First-principles data

SbF4 (P1) | vdW-DF-C09 | hole effective mass (harmonic mean over directions): 1.727 mₑ
GeSnO3 (Pm-3m) | PBEsol | strong-absorption onset (α = 10 μm⁻¹): 2.954 eV | reflectance at 589 nm: 26.26 % | extinction coefficient k at 589 nm: 0.000 | real refractive index (193 nm): 0.841 | extinction coefficient k at 193 nm: 1.344
K2NiF4-type calcium orthogermanate, (001)-plane biaxial strain: -1.5% | PBEsol | volume per atom: 11.4 Å³/atom [expt.: unstrained Ca2GeO4 (Pnma): volume 14.46 Å³/atom (295 K, diffraction)]
NaYCo4O8 (F-43m), under biaxial strain of -3% in the (001) plane, other dimensions fixed | r²SCAN (remark: doubtful) | hole effective mass (harmonic mean over directions): 5.386 mₑ | strain energy Es: 24.32 meV atom⁻¹
ZrTi4Se10 (P-3m1), at 3 GPa | HSE06+D3(BJ) | electronic density of states near the Fermi level (within about 0.4 eV): 0.185 states/eV per atom
CsAlSe2O8 (P-3m1), at a pressure of 8 GPa | HSE06+BSE | Eb (lowest direct exciton): 1.808 eV | reflectance at 589 nm: 6.917 % | real refractive index (589 nm): 1.714
CH4N2Se (P4/nmm), at a pressure of 0.5 GPa | SOGGA11 | electron effective mass m*: 1.05 mₑ
C6HCl2N3O6 (C2), at a pressure of 1.5 GPa | PET-OMAD-S+D3(BJ) (machine-learned potential) | volume per atom: 12.0 Å³/atom
Co8Pt (I4/mmm), uniaxial strain ε = -0.5% along [110] | PBEsol | net magnetic moment μ: 1.50 μB/atom
Co6TaSi4 (P-6m2) | PET-OMat-S (machine-learned potential) | volume per atom: 11.7 Å³/atom
TaSn2Pt2Se10 (P-3m1), -0.8% uniaxial strain along [1-100] | rVV10 | volume per atom: 24.2 Å³/atom
C26H18Se2 (P-1), at a pressure of 0.5 GPa | DD-PBE0 | theoretical smallest direct gap: 3.487 eV